Within r²SCAN, tetragonal Mg2Y3Ag (space group P4/mmm, tetragonal) (in the unit cell of Mg2Sc3Ag) is found to have an average DOS within approximately ±0.2 eV of the Fermi level of 0.725 states/eV per atom, a Drude ħω_p (rms average over x, y and z) of 3.352 eV, an intraband plasma energy for polarisation parallel to the basal plane of 3.566 eV, a c-axis Drude plasma frequency of 2.874 eV, a direction-averaged ρλ of 17.44 10⁻¹⁶ Ω m² and a basal-plane ρλ of 15.08 10⁻¹⁶ Ω m². alpha-VIr (space group Cmmm) (-0.5% uniaxial strain along [100]) was studied in SG4 (remark: doubtful: the average over energy may be far from the value at the Fermi level itself, and can even change the other way), where its average DOS within approximately ±0.2 eV of the Fermi level equals 0.675 states/eV per atom. Within GGA-PBEsol, cubic Nb4Rh4Sn3Sb (space group P-43m, cubic) (biaxially strained by +1% in the (111) plane) is found to have an average DOS within approximately ±0.4 eV of the Fermi level of 0.865 states/eV per atom, an E_strain of 3.095 meV/atom and a mean in-plane stress σ∥ (positive = tensile) of 2.546 GPa. monoclinic TiAg2Al3 (space group Pm, monoclinic) was studied in HSE, where its E_f equals -0.15 eV atom⁻¹. Within GGA-PBEsol, rhombohedral Hf3Si4C7 (space group R3m, rhombohedral) (in the unit cell of Ti3Si4C7) (remark: doubtful) is found to have an average electronic part of the relative permittivity of 13.65 and an isotropically averaged refractive index n(λ → ∞) of 3.695. monoclinic SrCa5O6 (space group C2/m, monoclinic) (biaxially strained by -1% in the (001) plane) was studied in G0W0+BSE, where its refractive index at 589 nm including excitonic effects equals 1.938. Within r2SCAN+D3(BJ), trigonal TiMoS3Se (space group P3m1, trigonal) (+2.25% strain along the [11-20] axis, no transverse cell relaxation) is found to have a mean nearest-neighbour distance of 2.437 Å, a d_min(Ti–first shell) of 2.421 Å and a d_max from Ti to its first coordination shell of 2.438 Å. Within SevenNet-0 (machine-learned potential), rock-salt indium arsenide is found to have a maximum phonon frequency at Γ (simulation cell) of 123.5 1/cm. hexagonal Mg3PtAl3Si2 (space group P-62m, hexagonal) was studied in r²SCAN, where its volumetric mass density equals 4.359 g/cm³, its mean nearest-neighbour distance equals 2.614 Å, its unit-cell edge length a equals 6.669 Å, its unit-cell parameter c equals 4.006 Å and its mean Pt-site bond distance (CN = 9) equals 2.629 Å. Within SevenNet-l3i5 (machine-learned potential), Ag4Pt2GaGe (space group P-6m2) is found to have a cell volume per atom of 18.0 Å³ per atom. Within MACE-MPA-0+D3(BJ) (machine-learned potential), HfZr2S4Se2 (space group Cm) is found to have a GH of 24.18 GPa, an E_VRH of 60.15 GPa, a maximum phonon frequency at Γ (simulation cell) of 309.1 1/cm, a formation energy referenced to the P31m phases of Hf3S4Se2 and Zr3S4Se2 of -0.612 meV/atom and a polycrystalline Poisson's ratio ν (Hill average) of 0.244. Within LDA, orthorhombic K2Li2SeS (space group Imma, orthorhombic) is found to have an electron effective mass m* of 0.30 m0. ScOBr (space group Imma) was studied in LDA, where its E_f equals -2.99 eV atom⁻¹. Within TM, rhombohedral BeZnTe2 (space group R3m, rhombohedral) is found to have a cell volume per atom of 24.9 Å³ per atom. LaZn2Al2 (space group P4/mmm) (on the lattice of SrZn2Al2) was studied in r²SCAN (remark: without LO-TO splitting), where its highest-frequency Γ mode without LO–TO splitting equals 283 1/cm. triclinic Cu2TeI2Br4 (space group P-1, triclinic) was studied in HSE06+D3(BJ), where its bulk modulus B equals 20 GPa. Within GGA-PBEsol, monoclinic Pb5SnS2Te4 (space group Pm, monoclinic) (biaxially strained by -2.4% in the (100) plane) is found to have an E_strain of 8.147 meV/atom and a mean in-plane stress σ∥ (positive = tensile) of -1.768 GPa. Within HSE, rhombohedral AgFe2IO6 (space group R3, rhombohedral) is found to have a cell volume per atom of 12.5 Å³ per atom. Within r²SCAN, cubic Sr6ZrO8 (space group Fm-3m, cubic) (ε_[111] = +1.5%, uniaxial) is found to have a computed smallest direct gap of 4.282 eV. Within evGW0@PBEsol, magnesium oxide (MgO) is found to have a computed smallest direct gap of 7.748 eV. In the lab, it shows a band gap of 7.7 eV (rock salt). Within PET-OMat-S (machine-learned potential), tetragonal Ba4Hg (space group I4/m, tetragonal) (remark: without LO-TO splitting) is found to have a highest-frequency Γ mode without LO–TO splitting of 78 1/cm. chalcopyrite MgSnP2 (ε_[110] = +2.4%, uniaxial) was studied in SevenNet-l3i5 (machine-learned potential), where its cell volume per atom equals 25.7 Å³ per atom. AgAlS2 (space group P-4m2) was studied in r²SCAN, where its cell volume per atom equals 21.1 Å³ per atom. As measured, AgAlS2 (P3m1) has a volume of 18.14 Å³/atom (diffraction). Within LDA, tetragonal KGaGeS4 (space group I-4, tetragonal) (remark: without LO-TO splitting) is found to have a highest-frequency Γ mode without LO–TO splitting of 393 1/cm. MgHgSn2As3P (space group P1) was studied in HSE, where its computed smallest direct gap equals 0.682 eV. orthorhombic Ca2Pd4SiGeSb2 (space group Amm2, orthorhombic) was studied in r²SCAN, where its lowest zone-centre optic mode frequency (negative when imaginary) equals 45.65 1/cm. tetragonal Pd5Au2Cu (space group I4/mmm, tetragonal) was studied in WC (remark: doubtful), where its average DOS within approximately ±0.2 eV of the Fermi level equals 0.937 states/eV per atom. trigonal HfTi2SnC4 (space group P3m1, trigonal) was studied in GLLB-SC, where its computed E_gap equals 1.62 eV. Within M08-HX, monoclinic yttrium sulfide (Y2S3) (space group C2/m, monoclinic) (in the unit cell of Sc2S3) is found to have a computed smallest direct gap of 4.551 eV. In experiments on unstrained Y2S3 (monoclinic, P21/m), the band gap is 2.58 eV. Within rev-vdW-DF2, monoclinic AuAsS2 (space group Cm, monoclinic) (in the unit cell of AuPS2) is found to have an average DOS within approximately ±0.2 eV of the Fermi level of 0.160 states/eV per atom and a mean Fermi speed of 3.123 10⁵ m/s. Within AM05+SOC, monoclinic SnVS4 (space group P2/m, monoclinic) is found to have a net magnetization of 0.12 μB/atom. Within MACE-MPA-0 (machine-learned potential), orthorhombic Cd2HgSTe2 (space group Imm2, orthorhombic) (remark: without LO-TO splitting) is found to have a highest-frequency Γ mode without LO–TO splitting of 212 1/cm.